According to WC, YRh2P2 in P4/nmm has a density of electronic states g(E) within roughly 0.2 eV on either side of the Fermi level of 0.501 states/eV per atom.

According to SCAN+rVV10, In2Au2Pd in No. 164 (remark: doubtful: it includes the strain energy of another functional's geometry) has a formation energy from the elements of -0.3 eV per atom.

According to DFT (PBEsol), marcasite FeS2 ([010] axis strained by +2.4%, remaining dimensions unchanged) (remark: doubtful) has a harmonic mean of the directional hole effective masses of 0.908 mₑ.

At the DFT (PBEsol) level, Ni7Pt5 in No. 21 shows a density of electronic states g(E) within roughly 0.4 eV on either side of the Fermi level of 1.468 states/eV per atom, a spin polarization near EF of -48.45 %, a largest atomic spin magnetic moment of 0.773 Bohr magnetons and a relative energy vs. the P2 polymorph of 16.75 meV atom⁻¹.

At the DFT-LDA level, Re3S4Se2 in No. 156 (remark: doubtful: it includes the strain energy of another functional's geometry) shows a formation energy from the elements of -0.3 eV per atom.

At the r²SCAN+D3(BJ) level, OF2 in No. 62 (at 2 gigapascals) (remark: doubtful) shows a harmonic mean of the directional hole effective masses of 4.053 mₑ.

At the PET-OMat-S (machine-learned potential) level, Ni2CaSb2 in No. 12 shows a lowest optical phonon frequency at Γ (imaginary shown as negative) of 23.32 cm^-1.

According to rVV10, La3Se4 in No. 166 has an incompressibility of 35 GPa.

According to r²SCAN+D3(BJ), Mo2ZrSe8 in No. 164 has a mass per unit volume of 4.846 g/cm³, a mean distance to the closest neighbouring atom of 2.325 Å, a lattice constant a of 7.570 Å, a unit-cell parameter c of 6.317 Å and an average distance from the Zr site to its 6 nearest neighbors of 2.642 Å.

According to TM, Mg3N2 in No. 164 ((11-20) in-plane biaxial strain of +1.5%) has an electron effective mass m* of 0.17 mₑ.

According to DFT (PBEsol), Ga2In3Sb5 in No. 123 has a volume of 25 Å³/atom.

According to rev-vdW-DF2, C5FeS5 in C2/c (at 2 GPa) (remark: doubtful) has an electron effective mass m* of 4.08 mₑ.

According to PET-OMat-S (machine-learned potential), V8Ti3HfN4 in No. 107 has a volume of 12 Å³/atom.

At the MS-PBEl level, Mo5NbTa2 in No. 139 shows a formation energy from the elements of -0.2 eV per atom.

At the DFT (PBEsol) level, ZnRu3Ta8 in No. 123 shows a mass per unit volume of 15.49 g/cm³, a mean distance to the closest neighbouring atom of 2.737 Å, a lattice constant a of 3.201 Å, a unit-cell parameter c of 18.99 Å and an average first-shell bond length around the Ta site of 2.945 Å.

According to DFT (PBEsol), Pb4GaTaO8 in Cmmm has a strong optical absorption onset E_onset at 10 μm⁻¹ of 2.763 eV, a reflectance at 589 nm of 26.90 %, a refractive index at 589 nm of 3.099, an optical constant k at λ = 589 nm of 0.395, a refractive index at 193 nm of 2.058 and an optical constant k at λ = 193 nm of 2.032.

At the HSE12s level, NpS in Fm-3m (+0.8% biaxial strain in the (001) plane) (remark: doubtful: the cells may be in different spin or electronic states, so their differences needn't come from the stated change) shows a volume of 22 Å³/atom.

According to MS0, RaSr2Pb6As6 in P-31m has a volume of 32 Å³/atom.

At the HSE06 hybrid DFT level, Cs2Na2HgSb2 in R-3m shows a volume of 46 Å³/atom.

At the r2SCAN meta-GGA level, Ag2ScMg in No. 123 (in the unit cell of MgYAg2) shows a mean distance to the closest neighbouring atom of 3.001 Å and an average distance from the Sc site to its 14 nearest neighbors of 3.199 Å.

At the BEEF-vdW level, CrSi in P213 (+3% biaxial strain in the (111) plane) (remark: doubtful: the average over energy may be far from the value at the Fermi level itself, and can even change the other way) shows a density of electronic states g(E) within roughly 0.2 eV on either side of the Fermi level of 1.162 states/eV per atom.

At the DFT (PBEsol) level, Nb4Ti2ZrHfGe4 in No. 38 shows a density of electronic states g(E) within roughly 0.4 eV on either side of the Fermi level of 0.549 states/eV per atom.

At the SevenNet-l3i5 (machine-learned potential) level, YCo2As2 in I4/mmm shows a volume of 16 Å³/atom.

According to DFT-LDA, La2Pt3Cd3 in Amm2 has a volume of 21 Å³/atom.

According to EAM (force field), Co2PtAl5 in No. 139 (remark: doubtful: it relaxed to a cell whose proportions differ from the given one's by over 8%; without LO-TO splitting) has a maximum zone-center phonon frequency (no LO-TO splitting) of 309 cm^-1.

At the MS1 level, CuKF6 in No. 148 shows a calculated band gap Eg of 1.3 eV.

According to MEAM (force field), δ-Al3Pd2 (+2% [1-100] uniaxial strain) has a strain energy of 1.639 meV atom⁻¹ and a σ (uniaxial, tension positive) of 1.760 GPa.

According to TM, L12 Co3V ((001) in-plane biaxial strain of +0.8%) has a volume of 11 Å³/atom. Measurements on unstrained Co3V (P6/mmm) find a volume of 11.21 Å³/atom (diffraction).

At the rVV10 level, CBr3F in No. 62 (at 6 gigapascals) (remark: doubtful) shows an electron effective mass m* of 1.06 mₑ.

According to DFT (PBEsol), InSbF6 in No. 12 has a volume of 18 Å³/atom.

At the LAK level, K2Cd2STeSe in Cm (-1.5% biaxial strain in the (001) plane) shows a calculated band gap Eg of 1.9 eV.

At the PET-OMAD-S (machine-learned potential) level, HgCu2GeSeS2Te in No. 8 shows a lowest optical phonon frequency at Γ (imaginary shown as negative) of 32.82 cm^-1.